- W₂GeSi₃ (P4mm): DFT-PBE mean atomic volume 14.1 Å³/atom
- orthorhombic MgSiN2 (Pna21), neutral Mg interstitial, 32-atom cell: PBE0+D4 calculated maximum gap around the Fermi energy 2.901 eV, calculated E_gap (HOMO-LUMO) 2.416 eV; vs experiment: undoped MgSiN2 (wurtzite-type superstructure, orthorhombic, Pna21): band gap = 5.6 eV (powder, X-ray absorption and emission spectroscopy)
- Sn₄Ni₇ (P-6m2), neutral Ni on the Sn site (NiSn) (11-fold site), 33-atom cell: DFT (r2SCAN) (remark: doubtful) cell spin magnetic moment 2.257 μ_B, highest spin moment of any atom 0.848 μ_B
- AlGa₂Sb₃ (P3m1), (11-20)-oriented surface, 8.8 Å film: HSE06@PBE EA 3.74 eV
- cubic BZO (Pm-3m), neutral Li interstitial defect (Liᵢ), 40-atom cell: DFT-PBE largest displacement of a host atom 0.346 Å
- SnCSi6 (R3m), Al substituting for C, 1 in 4: DFT-PBE substitution energy E_sub -1.68 eV
- Sn₃Ge₅ (Cm): DFT-PBE enthalpy of formation 0.10 eV per atom
- GeSi₅N₈ (Pm), S-for-N substitution (SN) (site 1 of 8), 1 in 16: PBE+D3 cell spin magnetic moment 1 μ_B, highest spin moment of any atom 0.114 μ_B
- zinc-blende gallium(III) phosphide, (110)-oriented surface, 9.7 Å film: DFT-PBE mean nearest-neighbour distance 2.362 Å, slab thickness between the outermost nuclei 8.193 Å, shortest interatomic distance 2.341 Å
- TaNbC2 (P-6m2): DFT-PBE density of electronic states g(E) within roughly 0.4 eV on either side of the Fermi level 0.386 states/eV per atom
- B₃C₆P₂N (P1): DFT-PBEsol bulk modulus B 293 GPa
- zinc-blende SiGe, (110)-oriented surface, 9.8 Å film, hydrogen-capped: HSE06@PBE calculated lowest direct band-gap energy E_dir 1.674 eV
- aluminum nitride (AlN) (Fm-3m): MS2 mean atomic volume 8.3 Å³/atom; vs experiment: AlN (P63mc): volume = 10.43 Å³/atom (diffraction)
- vanadium disilicide (VSi₂), slab cut parallel to the (0001) plane, about 8 Å thick, with Cr for the outermost V: DFT-PBEsol density of electronic states g(E) within roughly 0.2 eV on either side of the Fermi level 0.723 states/eV per atom
- In₂YN₃ (Immm): MACE-MPA-0 (machine-learned potential) enthalpy of formation -0.43 eV per atom
- AgAl (P4/mmm): DFT-PBE mean atomic volume 17.0 Å³/atom; vs experiment: AgAl (R-3m): volume = 17.18 Å³/atom (diffraction)
- cubic BAs (F-43m), neutral As-on-B antisite, 54-atom cell: optB88-vdW calculated maximum gap around the Fermi energy 0.496 eV, calculated E_gap (HOMO-LUMO) 0.000 eV; vs experiment: undoped BAs (cubic (zinc blende), F-43m): band gap = 1.82 eV (single crystal, 300 K, UV-visible absorption)
- Ga₂In₂SSe₃ (P3m1), neutral Ga on the In site (GaIn) (next to 1 Ga and 3 S), 32-atom cell, from the pure elements: PET-MAD-S 1.6+D3(BJ) (machine-learned potential) E_f -0.08 eV
- AlIn₂Sb₃ (P3m1): HSE06@PBE calculated lowest direct band-gap energy E_dir 0.869 eV
- SnZrHf₂O₈ (I-42m): PBE+D3(BJ) mean atomic volume 11.4 Å³/atom
- Zr₂SrBaO₆ (Imm2): rSCAN (remark: doubtful: it includes the strain energy of another functional's geometry) enthalpy of formation -3.62 eV per atom
- Ca₂F₃Cl (R3m), (11-20)-oriented surface, 7.8 Å film: WC EA 0.75 eV
- CsCl, (110) film, about 14 Å thick: DFT-PBEsol ionization energy 5.45 eV
- CaHgP (P-62m): DFT-PBEsol mass density 6.867 g cm⁻³, mean nearest-neighbour distance 2.864 Å, unit cell dimension a 7.429 Å, lattice constant c 4.123 Å, average distance from P to its 9 nearest neighbors 2.940 Å